r2SCAN+rVV10 predicts that the rutile TiO2 (100) surface (thickness t = 11.6 Å) has a theoretical lowest direct bandgap of 2.415 eV. Experiment gives bulk TiO2 (rutile, P42/mnm) a smallest direct gap of 3.2 eV.

HSE06@PBE gives a nanosheet of monoclinic BiSbTe3 (C2/m) (thickness 1 layer) a theoretical lowest direct bandgap of 1.421 eV.

HSE03 predicts that Tl4V2O7 (P-3m1) has a theoretical lowest direct bandgap of 3.280 eV.

GGA-PBE gives monoclinic AlIn2PAs2 (Cm) a theoretical lowest direct bandgap of 0.398 eV.

HSE06@PBE predicts that the (100) surface of rutile GeO2 (P42/mnm) (6.6 Å film) has a theoretical lowest direct bandgap of 4.152 eV. Experimentally, bulk GeO2 (rutile, P42/mnm) has a band gap of 4.68 eV (10 K, optical absorption).

GLLB-SC predicts that zinc-blende CdTe (F-43m) has a theoretical lowest direct bandgap of 1.457 eV. When CdTe (F-43m) is measured, the band gap is 1.5 eV (bulk).

r²SCAN gives the 4H-SiC (10-10) surface (P63mc) (5.4 Å film with H-terminated surfaces) a theoretical lowest direct bandgap of 3.575 eV. When bulk SiC (3C, F-43m) is measured, the smallest direct gap is 6.0 eV (298 K).

GGA-PBEsol gives the tetragonal TiBa2O4 (001) surface (I4/mmm) (thickness t = 13.5 Å) a theoretical lowest direct bandgap of 1.937 eV.

HSE06@PBE predicts that the (010) surface of InGaPAs (Cm) (10.3 Å film) has a theoretical lowest direct bandgap of 1.668 eV.

GGA-PBEsol gives the tetragonal SnHfSr2O6 (100) surface (I4/m) (thickness t = 11.5 Å) a theoretical lowest direct bandgap of 2.597 eV.

HSE06@PBE gives alpha-ZnP2 a theoretical lowest direct bandgap of 2.258 eV. As measured, it has a smallest direct gap of 2.46 eV (optical spectra).

BLYP predicts that Ta3N5 (Cmcm) has a theoretical lowest direct bandgap of 1.511 eV.

HSE06@PBE predicts that a nanosheet of orthorhombic Hg2SiO4 (Fddd) (2-layer stack) has a theoretical lowest direct bandgap of 4.558 eV.

GGA-PBE predicts that the rhombohedral Al2Ga3Sb5 (11-20) surface (R3m) (thickness t = 6.6 Å) (remark: doubtful: the gap is so narrow that the bands may be crossed or inverted) has a theoretical lowest direct bandgap of 0.378 eV. In the lab, Al0.4Ga0.6Sb (alloy, F-43m) shows a band gap of 1.16 eV (300 K, cast ingot, p-type 8.6e17 to 2.8e18 cm-3, optical).

HSE gives the orthorhombic Pb2SSe (100) surface (Pmn21) (thickness t = 6.4 Å) a theoretical lowest direct bandgap of 1.489 eV. Experiment gives bulk PbS0.5Se0.5 (alloy, Fm-3m) a band gap of 0.33 eV (300 K).

HSE predicts that the monoclinic GeSi2N4 (010) surface (P21/m) (thickness t = 5.9 Å) has a theoretical lowest direct bandgap of 2.845 eV.